Computed values

At the HSE06 level, neutral interstitial C (C_i) in HfTa4VC4 (P2/m, #10) (30-atom supercell, referenced to the pure elements) (remark: doubtful: it includes the strain energy of another functional's geometry) shows a ΔE_f of 0.46 eV.
According to r2SCAN+D3(BJ)-ATM, MgRh3In2(10-10) surface (P-3m1, #164) (15.5 Å thick film) has an E_surf of 2.15 J/m^2.
At the HSE06 level, the (11-20) surface of TiNbC (R3m) (4.6 Å film) shows a theoretical band gap of 0.00 eV.
At the r²SCAN level, Ca2ScAgTe4 (P2/m) shows a unit-cell edge length a of 7.521 Å, a cell length b of 4.369 Å and a c-axis length of 7.644 Å.
At the PBEsol+DMFT level, CoPdSb2(10-10) surface (P-3m1, #164) (10.3 Å thick film) shows a largest screened d-shell local moment in the paramagnetic phase of 0.191 μ_B, a max. d-shell μ_inst of 1.385 μ_B and a mass enhancement factor of 1.251.
At the HSE06 level, CuFe2S3 (Pnma, #62) shows a theoretical band gap of 0.00 eV.
At the PBEsol level, FrTl2Cl3(100) surface (I4/mmm, #139) (4.7 Å thick film) shows an E_surf of 0.11 J/m^2.
At the rev-vdW-DF2 level, KNaPdAs2 (Cmcm, #63) (remark: doubtful: it includes the strain energy of another functional's geometry) shows a ΔH_f of -0.48 eV/atom.
At the HSE06 level, Y2Al(010) surface (Pnma, #62) (10.1 Å thick film) shows a theoretical band gap of 0.00 eV.
According to vdW-DF3-opt1, BaSiSe3(001) surface (C2/m, #12) (10.7 Å thick film) has a conduction band minimum below the vacuum level of 2.85 eV.
According to PET-OMat-S (machine-learned potential), a neutral Al antisite on the Zr site (Al_Zr) (site 1 of 2) in Zn3Al2Zr3N8 (Cm, #8) (32-atom supercell, referenced to the pure elements) has a ΔE_f of 1.54 eV.
At the r²SCAN level, a P substitutional on Bi (P_Bi) in Na2Li2CaBi2 (R-3m, #166) (on 1 of 8 sublattice sites) shows a unit-cell edge length a of 4.876 Å, a c-axis length of 26.15 Å, an average distance from the dopant site to its 3 nearest neighbors of 2.659 Å and a per-atom volume change ΔV/V_0 of -3.422 %.
According to PET-MAD-S 1.6+D3(BJ) (machine-learned potential), orthorhombic InS has a bulk modulus K of 35 GPa.
At the r²SCAN level, a neutral vacancy on the P sublattice (v_P) (6-fold site) in HfV6P4 (P-6m2, #187) (calculated in a cell of 33 atoms) shows a DOS within ~0.4 eV of E_F of 0.780 states/eV per atom.
At the EV93 level, a (0001) film of Rh (about 13 Å thick, with Ni for the outermost Rh) shows a DOS within ~0.2 eV of E_F of 1.672 states/eV per atom, a spin polarisation near the Fermi level of -17.68 % and a largest on-site spin moment of 0.854 μ_B.
According to HSEsol, HfTi3As2P2 (P3m1, #156) has a DOS within ~0.2 eV of E_F of 0.248 states/eV per atom.
According to PBEsol, the (100) surface of AuTlS2 (P4/mbm) (3.7 Å film) has an E_surf of 0.20 J/m^2.
At the r²SCAN level, neutral H at an interstitial site (H_i) in Ca4La2As3O2 (I4/mmm, #139) (calculated in a cell of 44 atoms) shows a greatest distance moved by any host atom of 0.158 Å.
According to PBEsol, a (11-20) film of Ni2CuIn2 (about 8 Å thick (on the ordered crystal's own axes), with Al for the outermost In) has a theoretical band gap of 0.00 eV.
At the r²SCAN level, neutral H at an interstitial site (H_i) in UV2O6 (P-31m, #162) (calculated in a cell of 27 atoms) (remark: doubtful) shows a DOS within ~0.4 eV of E_F of 0.350 states/eV per atom and a spin polarisation near the Fermi level of 99.98 %.
At the vdW-DF2 level, the (10-10) surface of Ti6Pb2O (P-3m1) (20.6 Å film) shows an electron work function of 4.32 eV.
At the LDA level, a thin (101)-oriented layer of Ti2WSi2 (thickness t ≈ 11 Å (ordered-cell indices)) shows a DOS within ~0.2 eV of E_F of 0.571 states/eV per atom.
According to r2SCAN+D3(BJ), SnSiS2Se2 (P1, #1) has an average volume per atom of 22.2 A^3/atom.
According to PET-OMat-S (machine-learned potential), TiWO5(010) surface (Cm, #8) (3.8 Å thick film) has an E_surf of 0.44 J/m^2.
At the r²SCAN level, B20 PtAl (P213) shows a unit-cell edge length a of 4.878 Å, a volumetric mass density of 12.71 g/cc, an average distance from each atom to its closest neighbor of 2.604 Å and a minimum distance between any two atoms of 2.604 Å. As measured, it has a = 4.866 Å (FeSi type) and a density of 12.8 g/cm³ (X-ray).
According to BEEF-vdW, a neutral vacancy on the Sn sublattice (V_Sn) in MnFe2Sn (R-3m, #166) (calculated in a cell of 32 atoms) (remark: doubtful) has a DOS within ~0.4 eV of E_F of 0.967 states/eV per atom, a spin polarisation near the Fermi level of -4.80 %, a total magnetic moment per cell of 15.04 μ_B and a largest on-site spin moment of 3.193 μ_B.
At the r²SCAN level, Pb2SnS2Te (P-3m1, #164) shows an average volume per atom of 28.4 A^3/atom.
According to r²SCAN, Pb3SrO4 (Cmmm) (remark: doubtful: the gap is so narrow that the bands may be inverted) has an electron band mass of 0.10 m_e.
At the r2SCAN+D3(BJ)-ATM level, Ga substituting for Si in TiPdSi (Pnma) (1 in 16) shows a substitution energy E_sub of 0.82 eV.
At the PBEsol level, an Ir substitutional on Pt (Ir_Pt) in Ra2ScPtO6 (Fm-3m, #225) (on 1 of 4 sublattice sites) (remark: doubtful) shows a spin polarisation near the Fermi level of 4.86 % and a total magnetic moment per cell of 3.022 μ_B.
According to PET-OMat-S (machine-learned potential), U3Si (I4/mcm) has an average volume per atom of 19.1 A^3/atom. Experiment gives U3Si (I4/mcm) a volume of 19.77 Å³/atom (diffraction).
At the r²SCAN level, Sc4FeGa3(110) surface (P4/mmm, #123) (9.1 Å thick film) shows an E_surf of 1.29 J/m^2.